1. α-CsPbI3 (Pm-3m): PBE V/N 52.6 Å^3/atom [expt.: CsPbI3 (Pnma): volume = 44.51 Å³/atom (295 K, diffraction)]
2. MgZn2O3 (C2), C2 order with 50% unlike pairs: rigid-ion Morse (force field) V/N 11.8 Å^3/atom
3. Cr3BGe (I4/mcm): PBE V/N 12.1 Å^3/atom
4. Pb2STe (Pm): LDA V/N 29.9 Å^3/atom